Computed values

rhombohedral indium(II) selenide (InSe) (R3m, #160)
functional: LDA
volume: 27.9 Å³/atom

Pb2GeSiO8 (Pmmm)
functional: MACE-MPA-0 (machine-learned potential)
volume: 12.0 Å³/atom

monoclinic ScInS3 (Cm, #8)
functional: PBE
volume: 22.4 Å³/atom

monoclinic AlGaCl6 (C2, #5)
functional: PBE+D3(BJ)
volume: 22.8 Å³/atom

GePtS2Se2 (P2/m)
functional: rVV10
volume: 21.4 Å³/atom

AlW2 (Fmmm)
functional: PET-OMAD-S (machine-learned potential)
volume: 15.3 Å³/atom

rhombohedral barium titanium oxide
functional: revPBE
volume: 13.9 Å³/atom
experimental value: volume = 12.84 Å³/atom (diffraction)

alpha-vanadia
functional: PET-OMat-S+D3(BJ) (machine-learned potential)
volume: 13.0 Å³/atom
experimental value: volume = 12.91 Å³/atom (diffraction)

Pd4Se3O (I-42m)
functional: LDA
volume: 17.8 Å³/atom

hexagonal MoSn2 (P6_222, #180)
functional: PET-OMAD-S (machine-learned potential)
volume: 19.1 Å³/atom

anatase-type zirconium oxide
functional: PBE
volume: 14.6 Å³/atom
experimental value: ZrO2 (P21/c): volume = 11.72 Å³/atom (diffraction)

Al2SeS (R3m)
functional: MACE-MPA-0+D3(BJ) (machine-learned potential)
volume: 22.7 Å³/atom